Computed values

## Co₂Ag₃Cu₃ (Amm2)
DFT-PBEsol results
longest Ag bond length in the first coordination shell: 2.943 Å

## Nb₂SiC (P6₃/mmc)
PBEsol+DMFT results
largest paramagnetic-state d-shell local moment at long times: 0.015 Bohr magnetons
largest instantaneous d-electron local moment: 1.687 Bohr magnetons
quasiparticle mass enhancement: 1.057

## Mn₂TiS₄ (Cm)
WC results
electronic density of states near the Fermi level (within about 0.2 eV): 0.619 states/eV per atom
electron spin polarization in an energy window around E_F: -0.40 %
highest spin moment of any atom: 4.200 Bohr magnetons

## Ni2CuSn (F-43m)
PET-OMat-S (machine-learned potential) results
formation enthalpy: -0.06 eV per atom

## MgSc₂Rh (P4/mmm)
HSE12s results
G_H: 32.84 GPa
polycrystalline Young's modulus (Hill): 86.02 GPa
C11: 127.5 GPa
C12: 71.53 GPa
C13: 63.22 GPa
C33: 72.03 GPa

## C₄S₆ (P2₁/c), -2% isotropic strain within the (010) plane
HSE06+D3 results
calculated E_g (direct): 2.542 eV
strain energy: 0.478 meV atom⁻¹
mean in-plane stress σ_∥ (positive = tensile): -0.132 GPa

## Y₃C₂ (R3̄m)
DFT-HSE06 results
C33: 82.09 GPa
C44: 0.76 GPa
isotropic Poisson ratio (VRH): 0.351

## TiVNi₂Si₄ (P4/mmm), P4/mmm atomic arrangement with 67% mixed pairs
MACE-MPA-0 (machine-learned potential) results
mean atomic volume: 12.1 A^3/atom

## Nb₄CrMoB₄ (P4/m)
DFT-HSE06 results
electronic density of states near the Fermi level (within about 0.2 eV): 0.243 states/eV per atom
G_H: 210.3 GPa
polycrystalline Young's modulus (Hill): 506.2 GPa
C11: 577.0 GPa
C12: 127.5 GPa
C13: 151.2 GPa

## Ca₂LaPt₂PdCd₃ (Amm2)
PET-OMat-S (machine-learned potential) results
bulk modulus K: 68 GPa

## ZrPd₅Ga (P4/mmm)
r2SCAN+SOC results
mean atomic volume: 16.1 A^3/atom

## CrFe₂Ni₅ (I4/mmm)
MEAM (force field) results
lowest Γ-point phonon frequency excluding acoustic modes (imaginary reported as negative): 100.2 1/cm

## Au₂NiSn (R3m)
BEEF-vdW results
electronic density of states near the Fermi level (within about 0.2 eV): 0.588 states/eV per atom
Fermi-surface average of v_F: 5.605 10⁵ m/s

## MgAl₂P₂ (P6₃/mmc)
MACE-MPA-0 (machine-learned potential) results
C44: 26.80 GPa
isotropic Poisson ratio (VRH): 0.298
longitudinal wave velocity of the polycrystalline aggregate: 7.131 km/s
transverse sound velocity v_t of the polycrystalline aggregate: 3.827 km/s
Debye temperature from elastic constants: 470.1 K

## Hf₃Bi₂Sb (Cmcm)
DFT-PBEsol results
bulk modulus K: 104 GPa

## Ta₃W₂Al₆ (Cmmm)
DFT-r2SCAN results
electronic density of states near the Fermi level (within about 0.4 eV): 0.451 states/eV per atom

## CdO (Fm3̄m)
WC results
mean atomic volume: 12.8 A^3/atom
experiment: volume = 12.95 Å³/atom (diffraction)

## KMnCl3 (Pm-3m), -3% biaxial strain in the (111) plane, other dimensions held
G0W0+BSE results
binding energy of the lowest zero-momentum exciton: 1.111 eV
photon energy of the first optically allowed exciton resonance: 5.877 eV
n at 589 nm including e–h interaction: 1.723

## MoGe (Pnma)
PBEsol+DMFT results
calculated energy band gap: 0.00 eV

## Mo₃Ir₂ (P4/mmm)
SOGGA11 results
electronic density of states near the Fermi level (within about 0.2 eV): 0.527 states/eV per atom

## GeSi8C3 (P3m1)
DFT (LDA) results
electronic density of states near the Fermi level (within about 0.4 eV): 0.190 states/eV per atom

## GeAs2Te4 (R-3m), -1% biaxial strain in the (0001) plane
r2SCAN+rVV10 results
perpendicular strain ε_⊥ along the (0001) normal: 1.121 %

## SrBi₂O₆ (P3̄1m), uniaxially strained by +3% along [112̄0], zero transverse strain
DFT-PBEsol results
median ħω of optical transitions: 6.388 eV
strain energy: 6.860 meV atom⁻¹
uniaxial normal stress (compression negative): 4.873 GPa

## Pb₅Mg₂Se₂Te₅ (R3m)
DFT-PBEsol results
conduction-band effective mass: 0.19 m0